When tetragonal Y-Zr-Ir compound Y2ZrIr3 (space group #123) (+2% equibiaxial strain in (001)) is calculated with v2-sregTM (remark: doubtful), the density of states within about 0.2 eV of the Fermi energy is 0.631 states/eV per atom.

When orthorhombic Ru-Ni-Cu compound RuNiCu (space group #44) (P = 7.5 GPa) is calculated with DFT-LDA, the density of states within about 0.2 eV of the Fermi energy is 1.375 states/eV per atom and the ⟨vF⟩ is 2.198 10⁵ m/s.

When tetragonal calcium cobalt antimonide CaCoSb2 (space group #129) is calculated with rMS-RPBEl, the density of states within about 0.2 eV of the Fermi energy is 0.503 states/eV per atom, the electron spin polarization in an energy window around EF is 1.85 % and the largest local spin magnetic moment μ_spin is 0.721 μ_B.

When triclinic Au1 Br6 Se2 (space group #2) (P = 2 GPa) is calculated with MS-B86bl, the density of states within about 0.2 eV of the Fermi energy is 0.302 states/eV per atom.

We ran DFT (PBEsol) on cubic Mn-Ga compound Mn3Ga (space group #221) and found that its density of states within about 0.2 eV of the Fermi energy is 1.389 states/eV per atom, its ⟨vF⟩ is 2.037 10⁵ m/s, its electron spin polarization in an energy window around EF is 49.90 % and its largest local spin magnetic moment μ_spin is 1.437 μ_B. Experimentally, Mn3Ga (I4/mmm) has an ordered moment of 2 μB (powder, for Mn, neutron diffraction).

When monoclinic pentacopper silicide (space group #12) is calculated with DFT (PBEsol), the density of states within about 0.2 eV of the Fermi energy is 0.289 states/eV per atom.

When cubic Mo-Rh compound Mo3Rh (space group #223) is calculated with HSEsol, the density of states within about 0.2 eV of the Fermi energy is 0.746 states/eV per atom.

We ran r2SCAN meta-GGA on orthorhombic Ti-Ru compound TiRu3 (space group #44) and found that its density of states within about 0.2 eV of the Fermi energy is 0.926 states/eV per atom and its ⟨vF⟩ is 3.836 10⁵ m/s.